Compound & Space group & System & Method & Remark & Result & experimental value \\
\hline
orthorhombic NiPtCoMn(110) slab & Pmm2 & d$_{slab}$ = 4.3 Å & GGA-PBEsol & doubtful & spin polarisation of the electronic states near the Fermi level -53.31 % & - \\
MgZnI4 & P2/m & - & PBE+D3(BJ) & - & mean interlayer spacing ⟨d⟩ 6.763 Å & - \\
cubic thorium monophosphide & Pm$\bar{3}$m & - & PET-MAD-S 1.6 (machine-learned potential) & - & mean atomic volume 22.6 Å^3/atom & ThP (Fm-3m): volume = 24.69 Å³/atom (diffraction) \\
Cs2ReCl6 & Fm-3m & neutral Cs vacancy, 36-atom cell, from the pure elements & PET-OMat-S (machine-learned potential) & - & E$_{f}$ 3.60 eV & - \\
rhombohedral GaInSc$_{2}$O$_{6}$ & R3 & substitutional Cd on the Ga site, 1 out of 4 & GGA-PBEsol & - & total magnetization of the cell 1 μ_B; maximum local spin moment 0.106 μ_B & - \\
rhombohedral CdPSe$_{3}$ & R$\bar{3}$ & substitutional S on the P site, 25% S doping & rev-vdW-DF2 & doubtful & total magnetization of the cell 0.252 μ_B; maximum local spin moment 0.042 μ_B & - \\
orthorhombic SnSi$_{3}$C$_{2}$Ge$_{2}$ & Pmm2 & substitutional As on the Ge site (2-fold site), at a (001) biaxial strain of +3% (ordered structure's axes), site fraction 1/8 & GGA-PBEsol & - & substitutional energy -0.16 eV & - \\
monoclinic ordered Ge$_{0.75}$Si$_{0.25}$O$_{2}$ & C2 & substitutional Bi on the Ge site (site 2 of 2), 16.7% Bi doping & r2SCAN meta-GGA & - & computed maximum bandgap in the neighbourhood of the Fermi energy 3.044 eV; computed E$_{LUMO}$ − E$_{HOMO}$ 0.848 eV & - \\
beta-gallium(III) selenide & - & substitutional Ge on the Ga site (site 1 of 2), 25% Ge doping & GGA-PBEsol & - & computed maximum bandgap in the neighbourhood of the Fermi energy 0.410 eV; computed E$_{LUMO}$ − E$_{HOMO}$ 0.000 eV & undoped Ga2Se3 (β, Cc): band gap = 1.98 eV (300 K, electrical) \\
orthorhombic NbTiSi$_{2}$(010) slab & Immm & d$_{slab}$ = 4.5 Å & GGA-PBE & - & density of states within about 0.2 eV of the Fermi energy 0.603 states/eV per atom & - \\
GaAl3O6 & R3 & neutral Al vacancy (site 1 of 3), 40-atom cell & GGA-PBE & - & total magnetization of the cell 2.999 μ_B; maximum local spin moment 0.353 μ_B & - \\
trigonal BeMgO$_{2}$(11$\bar{2}$0) slab & P3m1 & d$_{slab}$ = 13.5 Å & GGA-PBE & - & IP 5.18 eV & - \\
zinc selenide(110) slab & - & d$_{slab}$ = 16.2 Å & HSE06 hybrid DFT & - & IP 6.33 eV & ionisation energy = 6.82 eV ((110) face, photothreshold) \\
tetragonal NiPd$_{2}$IrGe$_{2}$ & P4/nmm & - & LDA (VWN) & - & density of states within about 0.4 eV of the Fermi energy 0.425 states/eV per atom & - \\
orthorhombic ZrHfPb$_{2}$S$_{6}$ & Pmc2$_{1}$ & - & PET-OMAD-S+D3(BJ) (machine-learned potential) & - & polycrystalline shear modulus in the Voigt-Reuss-Hill approximation 28.66 GPa; E$_{Hill}$ 69.61 GPa; max. Γ phonon freq. (computed cell) 338.4 cm⁻¹; enthalpy of mixing ΔH$_{mix}$ from the Pnma end members PbZrS$_{3}$ and PbHfS$_{3}$ 0.107 meV atom⁻¹; Poisson's ratio (Voigt–Reuss–Hill average) 0.214; polycrystalline P-wave velocity 3.401 km/s & - \\
monoclinic ordered W$_{0.5}$Mo$_{0.5}$Te$_{2}$ & Cm & - & PET-OMat-S+D3(BJ) (machine-learned potential) & - & bulk modulus K 50 GPa & - \\
monoclinic AlCo$_{8}$Ta$_{3}$ & C2/m & - & RPBE & - & computed band gap 0.00 eV & - \\
monoclinic LuLa$_{3}$O$_{6}$(010) slab & Cm & d$_{slab}$ = 3.8 Å & HSE06 hybrid DFT & - & E$_{vac}$ − E$_{CBM}$ 1.15 eV & - \\
triclinic ZnMnO$_{2}$ & P1 & - & revPBE & - & maximum local spin moment 4.323 μ_B & - \\
C40 chromium disilicide(0001) slab & - & d$_{slab}$ = 4.2 Å & GGA-PBE & doubtful & mean nearest-neighbor separation 2.417 Å; film thickness measured between the outermost atomic centers 2.234 Å; smallest interatomic separation 2.417 Å & - \\
alpha-lithium nitride & - & substitutional Ni on the Li site (6-fold site), 1 out of 24 & GGA-PBEsol & - & computed E$_{LUMO}$ − E$_{HOMO}$ 0.000 eV & - \\
orthorhombic ordered Si$_{0.5}$Ge$_{0.5}$(001) slab & Pnma & H-terminated 6.8 Å slab & MACE-MPA-0 (machine-learned potential) & - & E$_{surf}$ with the bulk solid and H$_{2}$ molecules as reference states 0.128 J/m² & - \\
FePtNi2 & Pmmm & - & DFT-LDA & - & density of states within about 0.2 eV of the Fermi energy 1.202 states/eV per atom; mean carrier speed at the Fermi energy 2.465 10⁵ m/s; spin polarisation of the electronic states near the Fermi level -46.16 %; maximum local spin moment 2.720 μ_B & - \\
NaBiTe2 & R-3m & Pb substituting for Bi, 1 in 7 & GGA-PBE & - & computed maximum bandgap in the neighbourhood of the Fermi energy 1.074 eV; computed E$_{LUMO}$ − E$_{HOMO}$ 0.000 eV & - \\
hexagonal MoHfN$_{2}$ & P$\bar{6}$m2 & - & GGA-PBE & - & θ$_{D}$^el 590.0 K & - \\
rhombohedral manganese(II) oxide & R$\bar{3}$m & neutral Li interstitial, O-rich environment, 28 atoms per supercell & GGA-PBEsol & - & E$_{f}$ 1.56 eV & - \\
LiF & Fm-3m & (001) surface, 5.9 Å film & GGA-PBE & - & IP 7.63 eV & LiF (Fm-3m): ionisation energy = 12.3 eV (approximate; called work function, vacuum level to valence band top) \\
rhombohedral Zn$_{3}$GeO$_{4}$(11$\bar{2}$0) slab & R3m & d$_{slab}$ = 5.1 Å & GGA-PBE & - & IP 5.75 eV & - \\
orthorhombic ordered W$_{0.75}$Mo$_{0.25}$S$_{2}$ & Pmm2 & - & rev-vdW-DF2 & - & computed maximum bandgap in the neighbourhood of the Fermi energy 0.799 eV; computed E$_{LUMO}$ − E$_{HOMO}$ 0.799 eV & W0.75Mo0.25S2 (alloy, P63/mmc): band gap = 2.27 eV (1 layer, 300 K, scanning tunnelling spectroscopy) \\
La2TaNbO8 & C2 & Sr substituting for La (site 1 of 2), 1 in 4 & r2SCAN meta-GGA & - & computed maximum bandgap in the neighbourhood of the Fermi energy 4.179 eV; computed E$_{LUMO}$ − E$_{HOMO}$ 0.000 eV & - \\
tetragonal Cu$_{4}$KS$_{3}$ & P4/mmm & neutral K vacancy, 32-atom cell, chemical potentials of the pure elements & WC & doubtful: it includes the strain energy of another functional's geometry & E$_{f}$ 2.91 eV & - \\
BiSb3Se2S4 & Pm & - & rev-vdW-DF2 & - & average distance from Se to its 3 nearest neighbors 2.824 Å; average distance from S to its 3 nearest neighbors 2.790 Å & - \\